DFT results

1. Nb5TaC6 (space group P-6), +2% biaxial strain in the (0001) plane: DFT-r2SCAN strain normal to the (0001) plane -1.556 %
2. AlB2-type tantalum diboride (space group P6/mmm): MACE-MPA-0 (machine-learned potential) volume 9.2 Å³/atom; vs experiment: volume = 8.98 Å³/atom (diffraction)
3. NiCoSi (space group Amm2): DFT-r2SCAN (remark: doubtful: it includes the strain energy of another functional's geometry) energy of formation -0.35 eV/atom
4. Se2MoO9 (space group P-3m1): BLYP energy of formation -0.32 eV/atom
5. Cd4Pt3 (space group C2/m), on the lattice of Ni3Cd4: DFT-r2SCAN calculated band gap 0.00 eV
6. Ti2HfSr3O9 (space group P4/mmm), -2.4% uniaxial strain along [001]: DFT-PBEsol calculated band gap 1.81 eV
7. hexagonal close-packed nickel: DFT-PBE density of states within about 0.2 eV of the Fermi level 2.107 states/eV per atom, spin polarisation near the Fermi level -83.50 %, largest spin moment on one atom 0.643 μB, energy relative to the fcc structure 24.57 meV/atom; vs experiment: Ni (Fm-3m): ordered moment = 0.62 μB (for Ni, neutron scattering)
8. CuTe2Cl, nanosheet, +3.6% biaxial strain in its plane: DFT-PBEsol ionization energy 5.28 eV
9. Rh6PbGe (space group P-6m2), -1.2% biaxial strain in the (0001) plane: SevenNet-0 (machine-learned potential) volume 15.2 Å³/atom
10. RhPd3 (space group Pm-3m): DFT-PBE density 11.67 g/cm³, mean distance to the nearest neighbour 2.769 Å, lattice constant a 3.916 Å, mean distance from the Rh site to its 12 nearest neighbours 2.769 Å
11. V2O5 (vanadium(V) oxide), nanosheet, +1.5% biaxial strain in its plane: revPBE electron affinity 6.87 eV
12. W2TaN3 (space group P-6m2), -1% uniaxial strain along [0001]: DFT-PBEsol lattice constant a 2.885 Å, lattice constant c 17.04 Å, density 15.96 g/cm³, mean distance to the nearest neighbour 2.178 Å, shortest distance from N to its first shell of neighbours 2.154 Å, longest distance from N to its first shell of neighbours 2.215 Å
13. SnCl4 (tin(IV) chloride) (space group C2/c): PBE+D3(BJ) static permittivity 7.5
14. In2ScN3 (space group Cmc2_1), +1% uniaxial strain along [001]: DFT-PBE energy relative to the unstrained cell 0.512 meV/atom, uniaxial stress, positive in tension 1.251 GPa
15. Zr2Ta3C3Si2 (space group R3m), on the lattice of Ta3Ti2C3Si2: DFT-PBE density of states within about 0.2 eV of the Fermi level 0.501 states/eV per atom
16. FeCoPtNi (space group Pmmm): DFT-PBE net moment 1.39 μB/atom; vs experiment: Fe0.25Co0.25Ni0.25Pt0.25 (alloy, Fm-3m): saturation moment per atom = 1.464 μB (magnetization isotherm at 50 K)
17. cristobalite-type boron arsenate: CHGNet 0.3.0 (machine-learned potential) (remark: without LO-TO splitting) top optical phonon 873 cm-1
18. InBaRbP2 (space group P-4m2): DFT (LDA) (remark: doubtful) density of states within about 0.2 eV of the Fermi level 0.174 states/eV per atom
19. Co4GeSi3 (space group P2_1), at 5 GPa: DFT-PBEsol density of states within about 0.4 eV of the Fermi level 0.374 states/eV per atom
20. TaTe4 (tantalum tetratelluride) (space group P4/mcc), -3.6% biaxial strain in the (001) plane, other dimensions held: DFT-PBEsol (remark: without LO-TO splitting) top optical phonon 190 cm-1
21. h-magnesium oxide: WC (remark: doubtful: it includes the strain energy of another functional's geometry) energy relative to the rocksalt structure 79.19 meV/atom
22. α-lead(II) oxide: GW (G0W0@PBE) calculated smallest direct gap 2.321 eV; vs experiment: smallest direct gap = 2.84 eV (300 K, optical absorption)
23. WNbO5 (space group I4mm): DFT-PBEsol volume 18.1 Å³/atom
24. cubic cadmium fluoride: LDA+U Poisson's ratio (Hill average) 0.370, longitudinal speed of sound in a polycrystal 5.145 km/s, transverse speed of sound in a polycrystal 2.334 km/s, elastic Debye temperature 337.4 K; vs experiment: Poisson's ratio = 0.358 (fluorite, 295 K, Hill average of single-crystal constants, ultrasonic pulse), longitudinal speed of sound = 4.829 km/s (fluorite, 295 K, Hill average of single-crystal constants, ultrasonic pulse), transverse speed of sound = 2.274 km/s (fluorite, 295 K, Hill average of single-crystal constants, ultrasonic pulse), Debye temperature = 317 K (CaF2 type, 298 K, diffraction, X-ray Debye-Waller factors)